Simulation summary

Compound, Symmetry, System, Method, Remark, Volume [Å³/atom], measured
S2 Se1 Te1 Zn4, I-4, "(1,1) superlattice", r2SCAN, -, 22, -
F1 S1 Sc1, P4/nmm, -, r2SCAN, -, 14, -
Al2S2Te, I41md, -, r2SCAN, doubtful: two programs disagree under PBEsol, 26, -
KAlO2, P63/mmc, -, r2SCAN, -, 11, KAlO2 (Pbca): volume 14.35 Å³/atom (diffraction)